formula  space group  system  experiment  functional  remark  result
hexagonal KSnP  P6_3/mmc, hexagonal  -  -  rSCAN  -  density of states within about 0.2 eV of the Fermi energy 0.548 states/eV per atom
tetragonal Ga2Ge  I4/mcm, tetragonal  -  -  GGA-PBEsol  -  density of states within about 0.2 eV of the Fermi energy 0.391 states/eV per atom; direction-averaged Drude plasma frequency 8.574 eV; unscreened plasma energy in the basal plane 7.979 eV; bare c-axis plasma frequency ω_p,c 9.654 eV; orientationally averaged ρλ figure of merit 8.046 10⁻¹⁶ Ω m²; basal-plane ρλ 9.014 10⁻¹⁶ Ω m²
tetragonal CaCuS2  P4/mmm, tetragonal  -  -  revPBE  doubtful  density of states within about 0.2 eV of the Fermi energy 0.272 states/eV per atom
tetragonal B3N2Sb  I-4m2, tetragonal  -  -  LDA  -  density of states within about 0.2 eV of the Fermi energy 0.194 states/eV per atom
cubic chromium (Cr)  Im-3m, cubic  -  shear modulus 115.4 GPa, Young's modulus 279 GPa (bcc), C11 350 GPa (single crystal, 293 K), C12 68 GPa (cubic, single crystal, 298 K, adiabatic)  GGA-PBEsol  -  density of states within about 0.2 eV of the Fermi energy 0.688 states/eV per atom; average electron speed at the Fermi level 5.371 10⁵ m/s; G_VRH 130.6 GPa; Young's modulus (Voigt–Reuss–Hill average) 339.9 GPa; single-crystal elastic constant C11 533.3 GPa; single-crystal elastic constant C12 160.6 GPa
rhombohedral SiSn  R-3m, rhombohedral  -  -  GGA-PBEsol  -  density of states within about 0.2 eV of the Fermi energy 0.244 states/eV per atom; average electron speed at the Fermi level 4.735 10⁵ m/s; G_VRH 20.19 GPa; Young's modulus (Voigt–Reuss–Hill average) 53.83 GPa; single-crystal elastic constant C11 70.32 GPa; single-crystal elastic constant C12 38.25 GPa
C54 titanium disilicide  Fddd, orthorhombic  at 2 gigapascals  -  optB88-vdW  -  density of states within about 0.2 eV of the Fermi energy 0.372 states/eV per atom
body-centered cubic niobium  -  uniaxially strained by -1% along [110]  unstrained Nb (Im-3m): plasma energy 7.91 eV (from infrared Drude fit, optical), product of resistivity and mean free path 3.7 10⁻¹⁶ Ω m² (the empirical constant of Goodman and Kuhn)  GGA-PBEsol  -  density of states within about 0.2 eV of the Fermi energy 1.481 states/eV per atom; average electron speed at the Fermi level 5.719 10⁵ m/s; direction-averaged Drude plasma frequency 9.438 eV; orientationally averaged ρλ figure of merit 3.817 10⁻¹⁶ Ω m²; E(ε) − E(0) 0.570 meV atom⁻¹; uniaxial stress σ (positive in tension) -0.927 GPa
trigonal TiNbC  P3m1, trigonal  -  -  r²SCAN  -  density of states within about 0.2 eV of the Fermi energy 0.943 states/eV per atom; average electron speed at the Fermi level 2.703 10⁵ m/s; direction-averaged Drude plasma frequency 4.267 eV; unscreened plasma energy in the basal plane 4.296 eV; bare c-axis plasma frequency ω_p,c 4.208 eV; orientationally averaged ρλ figure of merit 8.342 10⁻¹⁶ Ω m²
hexagonal HfNb3N4  P-6m2, hexagonal  in the unit cell of HfZr3N4  -  GGA-PBEsol  -  density of states within about 0.2 eV of the Fermi energy 0.352 states/eV per atom
B2 AuY  Pm-3m, cubic  -  -  r²SCAN  -  density of states within about 0.2 eV of the Fermi energy 0.524 states/eV per atom; average electron speed at the Fermi level 6.874 10⁵ m/s; direction-averaged Drude plasma frequency 5.530 eV; orientationally averaged ρλ figure of merit 12.21 10⁻¹⁶ Ω m²
tetragonal W2GeSi3  P4mm, tetragonal  -  -  GGA-PBEsol  -  density of states within about 0.2 eV of the Fermi energy 0.119 states/eV per atom; G_VRH 184.9 GPa; Young's modulus (Voigt–Reuss–Hill average) 433.7 GPa; single-crystal elastic constant C11 417.2 GPa; single-crystal elastic constant C12 126.5 GPa; single-crystal elastic constant C13 100.2 GPa
rhombohedral ZrNbC  R3m, rhombohedral  -  -  GGA-PBEsol  -  density of states within about 0.2 eV of the Fermi energy 0.670 states/eV per atom; average electron speed at the Fermi level 3.822 10⁵ m/s; G_VRH 43.38 GPa; Young's modulus (Voigt–Reuss–Hill average) 120.0 GPa; single-crystal elastic constant C11 303.8 GPa; single-crystal elastic constant C12 115.4 GPa
trigonal WSiN2  P3m1, trigonal  in the unit cell of WAlN2  -  GGA-PBEsol  -  density of states within about 0.2 eV of the Fermi energy 0.102 states/eV per atom
A15 V3Sn  Pm-3n  -  -  GGA-PBEsol  -  density of states within about 0.2 eV of the Fermi energy 1.478 states/eV per atom
tetragonal TiCd  P4/nmm, tetragonal  -  -  GGA-PBE  -  density of states within about 0.2 eV of the Fermi energy 0.611 states/eV per atom
B1 hafnium carbide  -  -  -  LDA  -  density of states within about 0.2 eV of the Fermi energy 0.141 states/eV per atom
trigonal WMoCAl  P3m1, trigonal  -  -  GGA-PBE  -  density of states within about 0.2 eV of the Fermi energy 0.617 states/eV per atom; average electron speed at the Fermi level 3.326 10⁵ m/s
trigonal TiHfCP  P3m1, trigonal  -  -  GGA-PBEsol  -  density of states within about 0.2 eV of the Fermi energy 0.586 states/eV per atom; average electron speed at the Fermi level 3.003 10⁵ m/s; G_VRH 62.66 GPa; Young's modulus (Voigt–Reuss–Hill average) 168.7 GPa; single-crystal elastic constant C11 308.2 GPa; single-crystal elastic constant C12 107.7 GPa
LaRu2Ge2  I4/mmm  -  -  r²SCAN  -  density of states within about 0.2 eV of the Fermi energy 0.408 states/eV per atom; direction-averaged Drude plasma frequency 4.014 eV; unscreened plasma energy in the basal plane 3.201 eV; bare c-axis plasma frequency ω_p,c 5.277 eV; orientationally averaged ρλ figure of merit 17.44 10⁻¹⁶ Ω m²; basal-plane ρλ 26.31 10⁻¹⁶ Ω m²
D03 Cu3Al  -  -  -  r²SCAN  -  density of states within about 0.2 eV of the Fermi energy 0.254 states/eV per atom; average electron speed at the Fermi level 12.29 10⁵ m/s; direction-averaged Drude plasma frequency 9.311 eV; orientationally averaged ρλ figure of merit 7.095 10⁻¹⁶ Ω m²
C15 Laves phase BaRh2  -  in the unit cell of SrRh2  -  r²SCAN  -  density of states within about 0.2 eV of the Fermi energy 1.070 states/eV per atom; direction-averaged Drude plasma frequency 4.279 eV; orientationally averaged ρλ figure of merit 9.316 10⁻¹⁶ Ω m²
hexagonal TiMoAlC  P6_3mc, hexagonal  -  -  r²SCAN  -  density of states within about 0.2 eV of the Fermi energy 0.427 states/eV per atom
tetragonal CaRh2Si2  I4/mmm, tetragonal  -  -  WC  -  density of states within about 0.2 eV of the Fermi energy 0.314 states/eV per atom
Pt2Ga3  P-3m1  +1.5% biaxial strain in the (0001) plane  -  r²SCAN  -  density of states within about 0.2 eV of the Fermi energy 0.224 states/eV per atom; direction-averaged Drude plasma frequency 5.381 eV; unscreened plasma energy in the basal plane 5.798 eV; bare c-axis plasma frequency ω_p,c 4.432 eV; orientationally averaged ρλ figure of merit 16.69 10⁻¹⁶ Ω m²; basal-plane ρλ 14.81 10⁻¹⁶ Ω m²
tetragonal RhNiTi2  P4/mmm, tetragonal  in the unit cell of RhNiAl2  -  GGA-PBEsol  -  density of states within about 0.2 eV of the Fermi energy 1.201 states/eV per atom
CrB-type nickel monoboride  -  -  -  r²SCAN  -  density of states within about 0.2 eV of the Fermi energy 0.269 states/eV per atom; average electron speed at the Fermi level 4.826 10⁵ m/s; direction-averaged Drude plasma frequency 5.095 eV; orientationally averaged ρλ figure of merit 10.81 10⁻¹⁶ Ω m²
rhombohedral Ni3O2  R-3m, rhombohedral  -  -  GGA-PBE  -  density of states within about 0.2 eV of the Fermi energy 0.962 states/eV per atom
orthorhombic MoPt  Pmma, orthorhombic  under biaxial strain of +2.25% in the (010) plane, other dimensions fixed  -  r²SCAN  -  density of states within about 0.2 eV of the Fermi energy 0.636 states/eV per atom; average electron speed at the Fermi level 4.220 10⁵ m/s; direction-averaged Drude plasma frequency 5.191 eV; orientationally averaged ρλ figure of merit 10.16 10⁻¹⁶ Ω m²; E(ε) − E(0) 32.35 meV atom⁻¹; half-trace of the in-plane stress tensor (compression negative) 14.40 GPa
tetragonal ZrTi3N4  P4/mmm, tetragonal  -  -  GGA-PBE  -  density of states within about 0.2 eV of the Fermi energy 0.411 states/eV per atom
trigonal MoWC2  P-3m1, trigonal  -  -  GGA-PBE  -  density of states within about 0.2 eV of the Fermi energy 0.329 states/eV per atom
tetragonal LuCu2Si2  I4/mmm, tetragonal  -  -  GGA-PBEsol  -  density of states within about 0.2 eV of the Fermi energy 0.200 states/eV per atom; direction-averaged Drude plasma frequency 4.860 eV; unscreened plasma energy in the basal plane 4.978 eV; bare c-axis plasma frequency ω_p,c 4.614 eV; orientationally averaged ρλ figure of merit 16.98 10⁻¹⁶ Ω m²; basal-plane ρλ 17.34 10⁻¹⁶ Ω m²